Calculated properties

When BaTi5O11 (P21/c) is calculated with DFT-r2SCAN (remark: of the electrons alone, at long wavelengths), the refractive index is 2.33 and the birefringence is 0.0707.
In experiments on Er (P63/mmc), the bulk modulus is 44 GPa (hcp, equation of state fit). When Er (P6$_3$/mmc) is calculated with DFT-PBEsol, the bulk modulus is 46 GPa.
Measurements on EuCd2P2 (P-3m1) find a saturation moment per atom of 1.38 μB (trigonal CaAl2Si2-type, 1.8 K, magnetometry). We ran r²SCAN+D3 on EuCd$_{2}$P$_{2}$ (P$\bar{3}$m1) and found that its net magnetic moment is 1.40 μB per atom.
Experimentally, BaSnO3 (Pm-3m) has a = 4.117 Å (cubic). When cubic BaSnO3 (Pm-3m) is calculated with DFT-PBE, the lattice constant a is 4.175 Å.
As measured, Bi2Te3 (R-3m) has a formation enthalpy of -79.21 kJ/mol (powder, 298 K, EMF of concentration cells). We ran DFT-r2SCAN on tellurobismuthite (Bi$_2$Te$_3$) and found that its formation energy is -0.27 eV per atom.
Measurements on GeO2 (P3121) find a cohesive energy of 4.9094 eV per atom (hexagonal, 0 K). We ran r²SCAN+rVV10 on alpha-quartz GeO$_2$ and found that its cohesive energy is 5.05 eV per atom.
We ran BLYP on Ta$_2$K$_3$AsSe$_{11}$ (Cc) (remark: it relaxed far from the starting structure) and found that its lattice constant a is 15.817 Å, its lattice constant b is 14.028 Å, its lattice constant c is 10.466 Å and its cell angle β is 98.94 degrees.
As measured, HgCl (I4/mmm) has a volume of 27.35 Å³/atom (diffraction). When HgCl (I4/mmm) is calculated with vdW-DF3-opt2, the volume is 27.4 Å³ per atom.